DFT results

intermetallic YAg₂In₄ (P4/mmm) (on the lattice of ScAg2In4) was studied in DFT (r2SCAN), where its resistivity from phonons at 300 K (in the basal plane) equals 16.37 μΩ cm, its resistivity from phonons at 300 K (along c) equals 24.69 μΩ cm, its electron-phonon coupling constant λ equals 0.423 and its electrons' mean free path at 300 K equals 9.463 nm.
Within DFT-PBEsol, intermetallic ZrWIr₆ (P4/mmm) (on the lattice of TaWIr6) is found to have a resistivity from phonons at 300 K (in the basal plane) of 8.239 μΩ cm, a resistivity from phonons at 300 K (along c) of 8.118 μΩ cm, an electron-phonon coupling constant λ of 0.222 and an electrons' mean free path at 300 K of 17.94 nm.
Within DFT (r2SCAN), HfPS (P4/nmm) is found to have a resistivity from phonons at 300 K (in the basal plane) of 23.44 μΩ cm, a resistivity from phonons at 300 K (along c) of 208.7 μΩ cm, an electron-phonon coupling constant λ of 0.681 and an electrons' mean free path at 300 K of 4.856 nm.
AlB2-type ScB2 (P6/mmm) was studied in DFT (r2SCAN), where its resistivity from phonons at 300 K (in the basal plane) equals 8.395 μΩ cm, its electron-phonon coupling constant λ equals 0.317 and its electrons' mean free path at 300 K equals 13.51 nm. When ScB2 (P6/mmm) is measured, the resistivity is 15 μΩ cm (295 K).
Within DFT (r2SCAN), intermetallic SrPdAl₃ (I4mm) is found to have a resistivity from phonons at 300 K (in the basal plane) of 13.78 μΩ cm, a resistivity from phonons at 300 K (along c) of 14.03 μΩ cm, an electron-phonon coupling constant λ of 0.366 and an electrons' mean free path at 300 K of 9.787 nm.
Within DFT (r2SCAN), ordered Ta₀.₂Nb₀.₈ (I4/mmm) is found to have a resistivity from phonons at 300 K (in the basal plane) of 21.70 μΩ cm, a resistivity from phonons at 300 K (along c) of 24.09 μΩ cm, an electron-phonon coupling constant λ of 1.426 and an electrons' mean free path at 300 K of 2.225 nm. In the lab, Ta0.2Nb0.8 (alloy, Im-3m) shows an electron–phonon coupling constant of 0.77 (by McMillan's formula, McMillan formula with mu*=0.13).
intermetallic BaPd₂Al₃ (P6/mmm) (on the lattice of BaCu2Al3) was studied in DFT-PBEsol, where its resistivity from phonons at 300 K (in the basal plane) equals 48.93 μΩ cm, its resistivity from phonons at 300 K (along c) equals 21.85 μΩ cm, its electron-phonon coupling constant λ equals 1.019 and its electrons' mean free path at 300 K equals 3.624 nm.
ScNb2Al4 (I4/mmm) (on the lattice of ScW2Al4) was studied in DFT-PBEsol, where its resistivity from phonons at 300 K (in the basal plane) equals 24.89 μΩ cm, its resistivity from phonons at 300 K (along c) equals 18.73 μΩ cm, its electron-phonon coupling constant λ equals 0.280 and its electrons' mean free path at 300 K equals 8.727 nm.
ordered Zr₀.₅Hf₀.₅Ir₃ (P4/mmm) was studied in DFT (r2SCAN), where its resistivity from phonons at 300 K (in the basal plane) equals 10.59 μΩ cm, its resistivity from phonons at 300 K (along c) equals 10.39 μΩ cm, its electron-phonon coupling constant λ equals 0.326 and its electrons' mean free path at 300 K equals 10.19 nm.
Ta4CoSi (I422) was studied in DFT (r2SCAN), where its resistivity from phonons at 300 K (in the basal plane) equals 83.37 μΩ cm, its resistivity from phonons at 300 K (along c) equals 70.36 μΩ cm, its electron-phonon coupling constant λ equals 0.667 and its electrons' mean free path at 300 K equals 1.940 nm. Measurements on Ta4CoSi (P4/mcc) find an electron–phonon coupling constant of 0.51 (polycrystal, by McMillan's formula, inverted McMillan equation from Tc and calorimetric Debye temperature).
Within DFT-PBEsol, VSiSb (P4/nmm) (remark: doubtful) is found to have a resistivity from phonons at 300 K (in the basal plane) of 20.16 μΩ cm, a resistivity from phonons at 300 K (along c) of 24.45 μΩ cm, an electron-phonon coupling constant λ of 0.071 and an electrons' mean free path at 300 K of 21.44 nm.
intermetallic Sc₄IrPd₃ (P4/mmm) was studied in DFT (r2SCAN) (remark: doubtful), where its resistivity from phonons at 300 K (in the basal plane) equals 12.45 μΩ cm.
Ti3Mo5 (P4mm) was studied in DFT (r2SCAN), where its resistivity from phonons at 300 K (in the basal plane) equals 32.80 μΩ cm, its resistivity from phonons at 300 K (along c) equals 60.66 μΩ cm, its electron-phonon coupling constant λ equals 1.087 and its electrons' mean free path at 300 K equals 3.371 nm.
Within DFT-PBEsol, Sc3AlC (P63/mmc) (on the lattice of Sc3AlO) (remark: doubtful) is found to have a resistivity from phonons at 300 K (in the basal plane) of 51.63 μΩ cm, a resistivity from phonons at 300 K (along c) of 44.84 μΩ cm, an electron-phonon coupling constant λ of 0.129 and an electrons' mean free path at 300 K of 9.441 nm.
Within DFT (r2SCAN), Rh₂SrB₂N (I4/mmm) is found to have a resistivity from phonons at 300 K (in the basal plane) of 10.41 μΩ cm, a resistivity from phonons at 300 K (along c) of 64.84 μΩ cm, an electron-phonon coupling constant λ of 0.337 and an electrons' mean free path at 300 K of 12.99 nm.
Within DFT (r2SCAN), RuCu3 (I4/mmm) is found to have a resistivity from phonons at 300 K (in the basal plane) of 29.61 μΩ cm, a resistivity from phonons at 300 K (along c) of 20.87 μΩ cm, an electron-phonon coupling constant λ of 0.202 and an electrons' mean free path at 300 K of 5.258 nm.
Within DFT-PBEsol, CaZn2GaSi (I-4m2) (on the lattice of CaZn2AlSi) is found to have a resistivity from phonons at 300 K (in the basal plane) of 8.401 μΩ cm, a resistivity from phonons at 300 K (along c) of 83.14 μΩ cm, an electron-phonon coupling constant λ of 0.306 and an electrons' mean free path at 300 K of 15.03 nm.
Zr₄CN₃ (P-3m1) was studied in DFT (r2SCAN), where its resistivity from phonons at 300 K (in the basal plane) equals 36.79 μΩ cm, its resistivity from phonons at 300 K (along c) equals 15.28 μΩ cm, its electron-phonon coupling constant λ equals 0.479 and its electrons' mean free path at 300 K equals 6.545 nm.
intermetallic TaRh₂Ni (P4/mmm) was studied in DFT (r2SCAN), where its resistivity from phonons at 300 K (in the basal plane) equals 19.54 μΩ cm, its resistivity from phonons at 300 K (along c) equals 22.23 μΩ cm, its electron-phonon coupling constant λ equals 0.302 and its electrons' mean free path at 300 K equals 7.171 nm.
Within DFT-PBEsol, silver platinum gallium silicide (Ag₄Pt₂GaSi) (P-6m2) (on the lattice of Mg4Pt2GaSi) is found to have a resistivity from phonons at 300 K (in the basal plane) of 30.04 μΩ cm, a resistivity from phonons at 300 K (along c) of 86.13 μΩ cm, an electron-phonon coupling constant λ of 1.335 and an electrons' mean free path at 300 K of 3.063 nm.
intermetallic CaCu₂Al (P6₃/mmc) (on the lattice of BaCu2Al) was studied in DFT-PBEsol, where its resistivity from phonons at 300 K (in the basal plane) equals 10.11 μΩ cm, its resistivity from phonons at 300 K (along c) equals 56.37 μΩ cm, its electron-phonon coupling constant λ equals 0.542 and its electrons' mean free path at 300 K equals 8.558 nm.
Within DFT (r2SCAN), Co₂CaGeP (I4mm) (on the lattice of SrCo2GeP) is found to have a resistivity from phonons at 300 K (in the basal plane) of 30.55 μΩ cm, a resistivity from phonons at 300 K (along c) of 40.10 μΩ cm, an electron-phonon coupling constant λ of 0.341 and an electrons' mean free path at 300 K of 5.771 nm.
Within DFT (r2SCAN), WTaCN (P-6m2) (remark: doubtful) is found to have a resistivity from phonons at 300 K (in the basal plane) of 23.36 μΩ cm, a resistivity from phonons at 300 K (along c) of 129.1 μΩ cm, an electron-phonon coupling constant λ of 0.175 and an electrons' mean free path at 300 K of 14.56 nm.
Within DFT-PBEsol, hexagonal TiB₂ (remark: doubtful: two programs disagree under PBEsol) is found to have a resistivity from phonons at 300 K (in the basal plane) of 5.951 μΩ cm and a resistivity from phonons at 300 K (along c) of 7.495 μΩ cm. In experiments on it, the resistivity is 7 μΩ cm and the resistivity is 6.5 μΩ cm (single crystal, along c, 293 K).
magnesium calcium rhodium germanide (MgCaRh₂Ge₂) (P4mm) was studied in DFT (r2SCAN), where its resistivity from phonons at 300 K (in the basal plane) equals 40.49 μΩ cm, its resistivity from phonons at 300 K (along c) equals 46.39 μΩ cm, its electron-phonon coupling constant λ equals 0.533 and its electrons' mean free path at 300 K equals 4.890 nm.
lanthanum palladium zinc germanide (LaPdZnGe₂) (I-4m2) was studied in DFT (r2SCAN), where its resistivity from phonons at 300 K (in the basal plane) equals 25.96 μΩ cm, its resistivity from phonons at 300 K (along c) equals 34.02 μΩ cm, its electron-phonon coupling constant λ equals 0.431 and its electrons' mean free path at 300 K equals 8.265 nm.
intermetallic TiGa₂Al (I-4m2) was studied in DFT (r2SCAN), where its resistivity from phonons at 300 K (in the basal plane) equals 10.45 μΩ cm, its resistivity from phonons at 300 K (along c) equals 12.19 μΩ cm, its electron-phonon coupling constant λ equals 0.209 and its electrons' mean free path at 300 K equals 13.64 nm.
312 MAX phase Ti₃C₂Ge (+0.8% biaxial strain in the (0001) plane) was studied in DFT-PBEsol, where its resistivity from phonons at 300 K (in the basal plane) equals 14.07 μΩ cm, its resistivity from phonons at 300 K (along c) equals 19.35 μΩ cm, its electron-phonon coupling constant λ equals 0.240 and its electrons' mean free path at 300 K equals 10.91 nm. In the lab, unstrained Ti3C2Ge (312 MAX phase, P63/mmc) shows a resistivity of 28 μΩ cm (300 K). In the lab, unstrained Ti3C2Ge (P63/mmc) shows a resistivity of 26 μΩ cm (295 K).
intermetallic HfRu₂Ga (P4/mmm) was studied in DFT (r2SCAN), where its resistivity from phonons at 300 K (in the basal plane) equals 13.97 μΩ cm, its resistivity from phonons at 300 K (along c) equals 8.219 μΩ cm, its electron-phonon coupling constant λ equals 0.263 and its electrons' mean free path at 300 K equals 10.87 nm.
fcc Ir (Fm-3m) (-0.8% biaxial strain in the (111) plane) was studied in DFT (r2SCAN), where its resistivity from phonons at 300 K (in the basal plane) equals 4.427 μΩ cm, its resistivity from phonons at 300 K (along c) equals 4.413 μΩ cm, its electron-phonon coupling constant λ equals 0.415 and its electrons' mean free path at 300 K equals 9.001 nm. Experiment gives unstrained Ir (Fm-3m) a resistivity of 5.1 μΩ cm (295 K, residual resistivity subtracted) and an electron–phonon coupling constant of 0.34 (by McMillan's formula, from Tc and Debye temperature with mu* = 0.13). Experiment gives unstrained Ir (fcc, Fm-3m) a resistivity of 5.1 μΩ cm (293 K).
Within DFT (r2SCAN), intermetallic CuAl₄ (R-3m) is found to have a resistivity from phonons at 300 K (in the basal plane) of 4.846 μΩ cm, a resistivity from phonons at 300 K (along c) of 5.548 μΩ cm, an electron-phonon coupling constant λ of 0.391 and an electrons' mean free path at 300 K of 17.69 nm.
intermetallic CaScTaCu₂ (I-4m2) was studied in DFT (r2SCAN), where its resistivity from phonons at 300 K (in the basal plane) equals 146.7 μΩ cm, its resistivity from phonons at 300 K (along c) equals 209.7 μΩ cm, its electron-phonon coupling constant λ equals 0.756 and its electrons' mean free path at 300 K equals 1.714 nm.